Calculated properties

Within DFT (r2SCAN), Fe4 Ni3 Pt1 Si16 (P4/mmm, tetragonal) is found to have an average volume per atom of 13.1 A^3/atom.
Mg2 O7 Sb2 (P-1, triclinic) was studied in DFT (r2SCAN), where its average volume per atom equals 11.3 A^3/atom.
Within hybrid DFT (HSE06), RuO2F (C2/c) is found to have an average volume per atom of 12.0 A^3/atom.
Within DFT (r2SCAN), Al3 Nb1 O6 (P21/m, monoclinic) is found to have an average volume per atom of 10.2 A^3/atom.
Within r2SCAN+U, FeF3 (I4/mcm) is found to have an average volume per atom of 13.9 A^3/atom. Experimentally, FeF3 (R-3c) has a volume of 12.98 Å³/atom (diffraction).
LiBeTiF7 (R3) was studied in r2SCAN+U, where its average volume per atom equals 15.2 A^3/atom.
Within r2SCAN+rVV10, Sb3 Te7 (C2, monoclinic) is found to have an average volume per atom of 33.0 A^3/atom.
Ba2 N5 P1 W1 (R3m, rhombohedral) was studied in DFT (r2SCAN), where its average volume per atom equals 17.4 A^3/atom.